When chromium tantalum nitride (CrTaN2) [#123] (spin-restricted) is calculated with DFT-PBE, the cell volume per atom is 9.7 Å³ per atom. We ran DFT (r2SCAN) on intermetallic AgCu2Al [#216] and found that its cell volume per atom is 13.7 Å³ per atom. We ran DFT (LDA) on Sn4Pb2S3Se3 [#6] and found that its cell volume per atom is 24.8 Å³ per atom. When rock-salt YN is calculated with PET-OMAD-S (machine-learned potential), the cell volume per atom is 14.3 Å³ per atom. In experiments on it, the volume is 14.65 Å³/atom (diffraction).